1. cubic Laves phase LaPt<sub>2</sub>: DFT-r2SCAN density 14.68 g/cm³, energy above competing phases 10 meV/atom, cohesive energy 6.25 eV/atom, states at Fermi level 0.30 per eV per atom
2. (0 0 1) tetragonal Ba<sub>4</sub>Ta<sub>4</sub>O<sub>11</sub> surface (P4/mmm, #123): DFT-r2SCAN surface energy 1.13 J/m²
3. monoclinic Ti<sub>3</sub>FeAs<sub>2</sub> (P2<sub>1</sub>/m, #11), j: 0.57, double counting: fixed, bands: r2scan, kelvin: 600: r2SCAN+DMFT at 600 K with J = 0.57 eV and a fixed double counting magnetic ions' share of the states at the poorer edge of the gap by DMFT, taken as 0 if there is no gap or a wide band sets it 0.00 %
4. (10-12) hexagonal Zr<sub>5</sub>CuSn<sub>3</sub> surface (P6<sub>3</sub>/mcm, #193): DFT-r2SCAN surface energy 1.63 J/m²
5. monoclinic arsenic selenide (P2<sub>1</sub>/c, #14): r2SCAN+rVV10 formation energy -0.14 eV per atom [observed: formation enthalpy = -102.5 kJ/mol, or -0.2125 eV/atom (monoclinic, 298.15 K)]
6. BaNb4O6 (P4/mmm): linear response in r2SCAN electron-phonon coupling λ in r2SCAN 0.26
7. orthorhombic K<sub>2</sub>FeO<sub>4</sub> (potassium ferrate) (Pnma, #62): the RPA on the spins' coupling (on r2SCAN+U's orbitals) lead of parallel spins by the RPA -5 meV per magnetic atom
8. (1 0 0) tetragonal BaNi<sub>2</sub>Zn<sub>9</sub> surface (I4<sub>1</sub>/amd, #141), no spin: DFT-r2SCAN surface energy 1.11 J/m²
9. BiTaO4 (Pnna): DFT-r2SCAN net magnetic moment 0.00 μB per atom
10. orthorhombic Sr(OH)<sub>2</sub> (strontium hydroxide) (Pnma, #62): diffusion Monte Carlo on cohesion (with LDA's fixed nodes) cohesive energy by diffusion Monte Carlo 4.35 eV per atom
11. monoclinic HgSH (P2<sub>1</sub>/c, #14): r2SCAN+D4 bulk modulus 13 GPa
12. (3 1 0) cubic antiperovskite Ca<sub>3</sub>PN surface: r2SCAN+rVV10 surface energy 1.14 J/m²
13. orthorhombic CuSiO<sub>3</sub> (copper metasilicate) (Pmma, #51): r2SCAN+U formation energy -2.16 eV per atom
14. (1 1 1) orthorhombic Hf<sub>2</sub>Co<sub>7</sub> surface (Fmmm, #69): DFT-r2SCAN surface energy 2.45 J/m²
15. monoclinic BaSrMgSi<sub>2</sub>O<sub>7</sub> (P2<sub>1</sub>, #4): DFT-HSE06 theoretical band gap 6.30 eV
16. ZrIrAl5 (P4/mmm): DFT-r2SCAN density 5.84 g/cm³, energy above competing phases 20 meV/atom, cohesive energy 5.09 eV/atom, states at Fermi level 0.31 per eV per atom
17. monoclinic LiTlCl<sub>4</sub> (C2/m, #12): r2SCAN+rVV10 formation energy -1.33 eV per atom
18. orthorhombic HgSbAs (I2<sub>1</sub>2<sub>1</sub>2<sub>1</sub>, #24): rev-vdW-DF2 formation energy 0.09 eV per atom
19. (2 1 2) tetragonal Fe<sub>3</sub>Co surface (P4/mmm, #123): DFT-r2SCAN surface energy 2.84 J/m²
20. cubic KLiBaZnF<sub>6</sub> (F-43m, #216): DFT-r2SCAN volume 13.0 Å³ per atom
21. cubic Cs<sub>2</sub>LiBiF<sub>6</sub> (Fm-3m, #225): AFQMC on cohesion (with the RPA's size correction) cohesive energy by AFQMC 3.919 eV per atom, share of the cohesive energy that comes from correlation 37 %
22. zircon (ZrSiO<sub>4</sub>): DFT-r2SCAN formation energy -3.43 eV per atom [observed: formation enthalpy = -2033.4 kJ/mol (zircon)]
23. cubic Ta<sub>8</sub>CN<sub>7</sub> (Fm-3m, #225): a Pourbaix diagram (r2SCAN, with tabulated energies of ions and oxides) share of its atoms other than O and H that dissolve or leave as gas at pH 0 and 0 V 50 %, volume of the solids with oxygen that it turns into at pH 0 and 0 V, over its own 2.0, driving force to decompose in water at pH 0 and 0 V 1.64 eV per atom
24. (0 0 1) tetragonal Fe<sub>2</sub>Be surface (I4/mcm, #140): DFT-r2SCAN surface energy 2.82 J/m²